crystal  space group  system  functional  remark  result  lab value
Cu2GeS3  Cmc21, #36  -  HSE06  -  heat of formation -0.43 eV atom⁻¹  Cu2GeS3 (Cc): formation enthalpy -213.7 kJ/mol (298 K, EMF with Cu4RbCl3I2 solid electrolyte)
Sn4GeTe4Se  R3m, #160  -  HSE06+D3  -  computed minimum vertical gap between the valence and conduction bands 0.34 eV; density ρ 6.54 g/cm^3; energy above the convex hull of competing phases 22 meV/atom  -
ScTe5  P-1, #2  -  r2SCAN  -  heat of formation -0.48 eV atom⁻¹  -
NbW3Mo2  Imma  (011) surface  r2SCAN  -  work function Φ 3.69 eV  -
Rb3Au4  Cmcm, #63  wavelength: 1770, thickness: 10  PBEsol  -  b* color value (+ yellow, − blue) 8; chroma √(a*² + b*²) 8; solar absorptance of a flat surface 57 %; T_vis (daylight, 10 nm thick film) 53 %; photon-energy span of the hyperbolic band 0.00 eV; polarised reflectance contrast ΔR at 1770 nm 41 points  -
cubic perovskite AgTaO3  -  -  r2SCAN  -  cell volume per atom 12.4 Å^3/atom  AgTaO3 (R3c): volume 12.10 Å³/atom (diffraction)
NdBiO3  R3c, #161  temperature: 300  PBEsol  -  PBEsol phonon thermal conductivity in the c direction at 300 K from the Boltzmann transport equation 2.61 W/m-K  -
LaGaSn  P3m1  -  r2SCAN+rVV10  -  cell volume per atom 26.8 Å^3/atom  -
sulvanite-type Cu3TaS4  P-43m  -  r2SCAN  -  net magnetization 0.00 μ_B/atom  -
AlHf4N3  P63/mmc, #194  wavelength: 555, thickness: 200  PBEsol, for the best-conducting or the mean polarisation  above a zero of ε1 at 0.40 eV that is too damped to count  energy ħω_pl of the lowest plasma resonance (highest-conductivity or mean polarisation) 18.35 eV  -
Sc2MgHf  P4/mmm  -  r2SCAN  -  net magnetization 0.00 μ_B/atom  -
PdAu7  Fm-3m, #225  -  r2SCAN, with independent particles  -  Im(ñ) of the film at 193 nm 1.33; n (film, λ = 193 nm) 1.66; thickness giving an optical density (OD) of 3 at a wavelength of 193 nm 81 nm  -
ThNbSi3  P63/mmc  (0001) surface  r2SCAN  -  work function Φ 3.31 eV  -
Ti4ZnO2  Cmcm  -  r2SCAN  -  heat of formation -1.68 eV atom⁻¹  -
Zr3RhN  Cmcm  -  r2SCAN  -  bulk modulus K 172 GPa  -
CdAlSbTe  Pmn21, #31  temperature: 300  r2SCAN  -  maximum directional lattice thermal conductivity at 300 K from the Boltzmann transport equation with r2SCAN 6.60 W/m-K; mean κ_lat at 300 K with no phonon–isotope scattering (r2SCAN phonon BTE) 5.41 W/m-K; Γ_4ph/Γ_total of heat-carrying phonons at 300 K (r2SCAN, BTE) 17.9 %; cutoff MFP giving half of the total lattice thermal conductivity at 300 K by the BTE with the r2SCAN meta-GGA 135.9 nm; κ_lat along the a axis at 300 K from the phonon Boltzmann equation in r2SCAN 6.60 W/m-K; lattice contribution to the thermal conductivity along b at 300 K (Boltzmann transport, r2SCAN meta-GGA) 4.28 W/m-K  -